{"formula": "V₄MnK₂O₁₂", "sg": "P2₁/c", "xc": "r2SCAN+U", "V/N [Å³ per atom]": 16.1, "measured": "volume = 16.21 Å³/atom (diffraction)"}
{"formula": "TlFeSe₂O₈", "sg": "R3̄", "xc": "r2SCAN+U", "magnetic moment [μB per atom]": 0.00}